First-principles data

compound & space group & functional & formation energy [eV/atom] & experiment \\
\hline
Y$_4$Ni$_6$Al$_{23}$ & C2/m, No. 12 & DFT (r2SCAN) & -0.54 & formation enthalpy = -1670 kJ/mol (high-temperature direct synthesis calorimetry) \\
SrAg$_2$GeS$_4$ & Pmn2$_1$, No. 31 & r2SCAN+rVV10 & -0.84 & - \\
C7H8MnN4O3 & P-1 & r2SCAN+rVV10 & -0.37 & - \\
Sc2Ga3Al3 & Pmmm & DFT (r2SCAN) & -0.50 & - \\
Pd$_6$CuAl$_2$ & P4$_2$/mnm, No. 136 & DFT (r2SCAN) & -0.60 & - \\
LaPd$_4$Se$_2$ & P4$_2$/mnm, No. 136 & DFT (r2SCAN) & -0.83 & - \\
Ti$_2$MoCo & P4/mmm, No. 123 & DFT (r2SCAN) & -0.22 & - \\
Cs2ZnSn3Se8 & P212121 & r2SCAN+rVV10 & -0.80 & - \\
neodymium copper iron oxide NdCu₃Fe₄O₁₂ & #204 & r2SCAN+U & -1.62 & - \\
YbRhO$_3$ & Cmcm, No. 63 & DFT (r2SCAN) & -2.20 & - \\
Ag$_3$SiP$_7$ & P2$_1$/m, No. 11 & DFT (r2SCAN) & -0.06 & - \\
Y$_6$InSi$_2$Se$_3$ & C2/m, No. 12 & r2SCAN+rVV10 & -1.42 & - \\